Computed values

Calculations on SrCdBiF (P4/nmm) (+2% uniaxial strain along [110]) with PBEsol+D3 yield a calculated smallest direct gap of 0.235 eV.
Calculations on In3Ga3Al2As8 (R3m) with HSE06 yield a calculated smallest direct gap of 0.821 eV.
With evGW@r2SCAN, we obtain for SnGeS3 (R-3) a calculated smallest direct gap of 1.223 eV. In experiments on SnGeS3 (P21/c), the band gap is 2.23 eV.
Calculations on rutile MgF2 ([001], [110] shear strain component = +1.5%) with GLLB-SC yield a calculated smallest direct gap of 12.69 eV. Measurements on unstrained MgF2 (P42/mnm) find a band gap of 12.4 eV (reflectance).
Calculations on RbScGeCl6 (P312) (-2.25% biaxial strain in the (10-10) plane, other dimensions held) with evGW0@r2SCAN yield a calculated smallest direct gap of 6.385 eV.
With DD-r2SCANH, we obtain for K2BrCl (Cmmm) a calculated smallest direct gap of 8.236 eV.
Calculations on Al3NP2 (P3m1) with SCAN+rVV10 yield a calculated smallest direct gap of 0.554 eV.
Calculations on SrMg2Sb2O8 (R-3, #148) (at the lattice parameters of SrMg2P2O8) with HSE06 yield a calculated smallest direct gap of 4.256 eV.